Computed values

Q: What does DFT (LDA) give for CsCl-type TiRu (at 4.5 GPa)?
A: The average volume per atom is 13.6 Å³ per atom.
As measured, TiRu (Pm-3m) at ambient pressure has a volume of 14.47 Å³/atom (diffraction).

Task: estimate the DFT-PBEsol result for CdZnSeTe (space group #160) (uniaxially strained by +1.5% along [1-100], zero transverse strain).
Answer: calculated smallest valence-to-conduction band gap at the same k-point 0.578 eV

Q: What does DFT-r2SCAN give for InAlPSb (space group #156)?
A: The Debye temperature from elastic wave velocities is 295.4 K.

Q: What does HSEsol give for YGaN2 (space group #156)?
A: The calculated energy gap is 2.25 eV.

Q: What does DFT-r2SCAN give for Hf3Nb3C4 (space group P3m1)?
A: The volumetric mass density is 10.12 g cm⁻³, the mean nearest-neighbor separation is 2.207 Å, the cell parameter a is 3.216 Å, the c-axis lattice parameter is 15.79 Å and the average distance from the Nb site to its 3 nearest neighbors is 2.170 Å.

Task: estimate the MACE-MPA-0 (machine-learned potential) result for HfVS4 (space group #115) (remark: doubtful).
Answer: E_f -0.89 eV per atom

Q: What does HSEsol give for Cd3In2SnO8 (space group #8) (ε_biax = +1.6% in the (010) plane)?
A: The calculated energy gap is 1.47 eV.

Q: What does DFT (LDA) give for Zr2TiMoS8 (space group P2/m) (+2% uniaxial strain along [100], other dimensions held)?
A: The calculated energy gap is 0.00 eV.

Q: What does DFT-PBEsol give for ZnHgSSe (space group #160) (ε_biax = -0.5% in the (0001) plane)?
A: The cell parameter a is 4.049 Å, the c-axis lattice parameter is 20.05 Å, the volumetric mass density is 6.600 g cm⁻³, the mean nearest-neighbor separation is 2.400 Å, the shortest Hg nearest-neighbour distance is 2.533 Å and the longest Hg bond length in the first coordination shell is 2.627 Å.

Task: estimate the DFT (LDA) result for HfSe2 (space group #225).
Answer: average volume per atom 22.1 Å³ per atom

Q: What does DFT-PBEsol give for InScN2 (space group #156)?
A: The calculated smallest valence-to-conduction band gap at the same k-point is 0.817 eV.

Q: What does DFT-PBE give for SiSbAsO7 (space group #173) (ε_biax = +1.6% in the (11-20) plane)?
A: The hole conductivity effective mass (directional harmonic mean) is 3.009 m0, the total energy per atom referenced to zero strain is 2.891 meV per atom and the mean biaxial stress (tension positive) is 2.296 GPa.

Q: What does DFT-PBE give for L12 Pt3Pb (using the Pt3Sn cell parameters)?
A: The electronic DOS g(EF) is 0.301 states/eV per atom and the Fermi-surface average of vF is 2.862 10⁵ m/s.

Task: estimate the PW91 result for MgCdSTe (space group P3m1) (+1% biaxial strain in the (0001) plane).
Answer: average volume per atom 30.1 Å³ per atom

Task: estimate the DFT-PBEsol result for KLaTe2 (space group #166).
Answer: cell parameter a 4.644 Å, c-axis lattice parameter 24.20 Å, volumetric mass density 4.774 g cm⁻³ and mean nearest-neighbor separation 3.283 Å
As measured, KLaTe2 (R-3m) has a = 4.66, c = 24.41 Å.

Task: estimate the PW91 result for Fe6SnGeC2 (space group #123).
Answer: density of states within about 0.2 eV of the Fermi energy 0.795 states/eV per atom

Q: What does DFT-r2SCAN give for hexagonal-diamond Ge?
A: The lowest ω_opt(Γ) (< 0 if imaginary) is 56.01 cm⁻¹.

Q: What does DFT-PBEsol give for SnHgSeTe (space group #6)?
A: The E_f is -0.23 eV per atom.

Task: estimate the DFT-PBE result for RbK5NiBi5 (space group Pmmn).
Answer: cell parameter a 5.626 Å, b 14.81 Å and c-axis lattice parameter 12.14 Å

Q: What does DFT-PBE give for Fe3Ag (space group #221) (remark: doubtful)?
A: The Fermi-surface average of vF is 2.683 10⁵ m/s.

Q: What does DFT-PBEsol give for LaAgZnAs2 (space group #156) (sheared by +3.6% between the [1-100] and [0001] axes)?
A: The mean nearest-neighbor separation is 2.662 Å, the shortest As nearest-neighbour distance is 2.579 Å and the longest As bond length in the first coordination shell is 2.673 Å.

Task: estimate the DFT-PBEsol result for MnFeCo6 (space group P4/mmm).
Answer: electronic DOS g(EF) 1.710 states/eV per atom, spin polarisation of the electronic states near the Fermi level 14.08 % and maximum local spin moment 2.418 μ_B

Q: What does DFT-PBEsol give for Ca2Ir2O5 (space group #123)?
A: The E_f is -1.43 eV per atom.

Q: What does SCAN give for ReSSe (space group R3m)?
A: The calculated energy gap is 0.00 eV.
When ReSSe (alloy, P-1) is measured, the optical gap is 1.39 eV (exciton peak in optical absorption).